Calculated properties

mBEEF run on Y3O4Cl (No. 63), V_Cl^0 defect, 32-atom cell, from the pure elements (remark: doubtful: it includes the strain energy of another functional's geometry) finished: formation energy = 4.7 eV
DFT (r2SCAN) run on ZrTiGeSi3 (C2221), neutral Zr vacancy, 36-atom cell, from the pure elements finished: formation energy = 4.0 eV
optB88-vdW run on InGeBr3 (No. 148), (10-10)-oriented surface, 8.4 Å film finished: theoretical smallest direct gap = 2.280 eV
SevenNet-l3i5+D3(BJ) (machine-learned potential) run on Li4Ge2S5O (No. 8) (remark: doubtful: it includes the strain energy of another functional's geometry) finished: formation energy = -1.1 eV/atom
r2SCAN+rVV10 run on KTaO3 (R-3), (11-20) surface, 5.4 Å film finished: theoretical smallest direct gap = 4.798 eV; vs observed: bulk KTaO3 (Pm-3m): smallest direct gap 4.15 eV (295 K, spectroscopic ellipsometry)
WC run on Sc5SiSe4, slab model of the (100) surface, about 9 Å thick ({310} on the underlying cubic axes), with Te for the outermost Se finished: density of states within about 0.2 eV of the Fermi level = 0.487 states/eV per atom
BEEF-vdW run on vanadium, slab model of the (0001) surface, about 11 Å thick finished: work function = 4.0 eV
DFT-LDA run on La3Cu (No. 123), (110)-oriented surface, 5.1 Å film finished: density of states within about 0.2 eV of the Fermi level = 1.516 states/eV per atom
HSE12s run on In2B2PAs3 (No. 8), (010)-oriented surface, 9.3 Å film finished: theoretical smallest direct gap = 1.025 eV
DFT (PBEsol) run on SrAl (P63/mmc) finished: volume = 36 Å³/atom
DFT (r2SCAN) run on B3P2Sb (No. 44), Ge_B defect (next to 3 P and 1 Sb), 1 in 27 finished: substitution energy = 2.3 eV
DFT (r2SCAN) run on Ta3Nb5C4N4 (No. 8), O_N defect (site 4 of 4), 1 in 12 finished: density of states within about 0.4 eV of the Fermi level = 0.375 states/eV per atom